Simulation summary

formula; symmetry; measured; method; heat of formation [eV per atom]
Ta2Co; I4/mcm; -; r²SCAN; -0.18
RuOs; P-6m2; -; r²SCAN; -0.01
KCu2Sb2; C2/m; -; r²SCAN; -0.23
tetragonal Na6CeO5; I4mm; -; r²SCAN; -2.01
orthorhombic LuCoAl; Amm2; -; r²SCAN; -0.39
YCo6Ga6; Immm; -; r²SCAN; -0.31
β-V2O5; P21/m; V2O5 (Pmmn): formation enthalpy = -1562 kJ/mol (298 K); r2SCAN+rVV10; -2.49
rhombohedral Cd4ZnO5; R3m; -; HSE06; -1.07
NaHgAsO4; Cmcm; -; r²SCAN; -1.33
orthorhombic SrMg5Hg2; Immm; -; r²SCAN; -0.27
tetragonal CdZnSi2As4; I-4; -; HSE06; -0.22
triclinic AgIn2Te3I; P1; -; r2SCAN+rVV10; -0.37
trigonal ZrGe2O6; P-31m; -; r²SCAN; -2.44
La15Ni8O32; Cm; -; r²SCAN; -2.89
rhombohedral Li4Sn3O8; R-3m; -; r²SCAN; -1.97
ilmenite-type LiAsO3; -; -; r²SCAN; -1.72
MnAl4; I4/m; MnAl4 (P63/mmc): formation enthalpy = -108.4 kJ/mol; r²SCAN; -0.15
rhombohedral Sb3AsTe3; R-3m; -; r2SCAN+rVV10; -0.07
Bi2Mg4O9; P-3c1; -; r²SCAN; -2.04
cubic IrSi2; Fm-3m; -; r²SCAN; -0.53
monoclinic BaMgFe4O7; Cc; -; HSE06; -2.02
monoclinic LiOH·H2O; C2/m; formation enthalpy = -188.77 kcal/mol for LiOH(H2O) (single crystal, 298 K); rev-vdW-DF2; -1.35
monoclinic Sr3Al2As4; C2/c; -; r2SCAN+rVV10; -1.17
orthorhombic K2Al2O(OH)6; Aea2; -; r²SCAN; -1.91
orthorhombic CuSbS; Pnma; -; r2SCAN+rVV10; -0.19
orthorhombic SrLaPd; Cmcm; -; r2SCAN+rVV10; -0.51
monoclinic FeNbTe2; P2_1/c; -; r2SCAN+rVV10; -0.36
orthorhombic SrPd; Cmcm; -; r²SCAN; -0.61
orthorhombic Ce2Cu2Hg; Cmmm; -; r²SCAN; -0.28
orthorhombic RbSrI3; Cmcm; -; r²SCAN; -1.89
Ti3Pd; Pm-3n; -; OFR2; -0.35
CuAlCr4S8; F-43m; -; r²SCAN; -1.07